{"formula": "tetragonal CsGaSn5", "sg": "I-4m2", "xc": "GGA-PBE", "calculated density [g cm⁻³]": 5.03, "ΔE vs. competing phases [meV per atom]": 53, "cohesive energy of the solid [eV per atom]": 2.85, "density of states at the Fermi energy [per eV per atom]": 0.27}
{"formula": "orthorhombic ZnBe2I4Br2", "sg": "Ibam", "xc": "r2SCAN meta-GGA", "smallest principal value of the conduction-band effective mass tensor [m_0]": 1.36, "largest principal value of the conduction-band effective mass tensor [m_0]": 1.76, "electron density-of-states effective mass [m_0]": 1.42, "interband spacing to the next-higher band at the electron band edge [eV]": 0.55, "minimum interband spacing to the next-higher band over near-edge electron states [eV]": 0.35, "energy separation between the CBM and the opposite-spin conduction band edge [eV]": 0.00}
{"formula": "orthorhombic PbLaCuSe2S", "sg": "Cmcm", "xc": "r²SCAN+rVV10", "calculated density [g cm⁻³]": 6.74, "cohesive energy of the solid [eV per atom]": 4.57}
{"formula": "Hg2AlSBr2", "sg": "C2/m", "xc": "r²SCAN+rVV10", "calculated density [g cm⁻³]": 6.00, "cohesive energy of the solid [eV per atom]": 2.65}
{"formula": "orthorhombic Ca4F7", "sg": "Immm", "xc": "r²SCAN+rVV10", "V/N [Å3/atom]": 14.6}
{"formula": "monoclinic lanthanum metaphosphate", "sg": "C2/c", "xc": "HSE06 hybrid DFT", "theoretical VBM–CBM gap [eV]": 7.64}
{"formula": "cubic rubidium hexaboride", "sg": "Pm-3m", "xc": "r2SCAN meta-GGA", "calculated density [g cm⁻³]": 3.22, "ΔE vs. competing phases [meV per atom]": -9, "cohesive energy of the solid [eV per atom]": 5.42, "density of states at the Fermi energy [per eV per atom]": 0.19}
{"formula": "SbBO3", "sg": "R3c", "xc": "r²SCAN, static, by perturbation theory", "powder-averaged static SHG coefficient [pm/V]": 5.08, "largest zero-frequency second-harmonic coefficient d for co-polarized fields [pm/V]": 8.34}
{"formula": "rhombohedral bismuth triiodide", "sg": "R-3", "xc": "r²SCAN+D4", "V/N [Å3/atom]": 44.2, "measured": "volume = 42.23 Å³/atom (diffraction)"}
{"formula": "orthorhombic BaCrSe2", "sg": "Cmcm", "xc": "r2SCAN meta-GGA", "largest local moment [μB]": 3.32, "magnetic polarization J [T]": 0.00, "energy advantage of parallel spin alignment over the best alternative arrangement [meV per magnetic atom]": -191.8}
{"formula": "tetragonal K2MgGeSe4", "sg": "I-42m", "xc": "at 0 K, r²SCAN+rVV10", "maximum clamped Pockels coefficient r^S [pm/V]": 3.80, "largest product of refractive index cubed and clamped Pockels coefficient [pm/V]": 39.6, "maximum clamped electro-optic figure of merit n³r/ε (ε along the field) [pm/V]": 5.22}
{"formula": "PdPt2S6", "sg": "P3m1", "xc": "r²SCAN+rVV10", "theoretical Eg^dir [eV]": 0.95}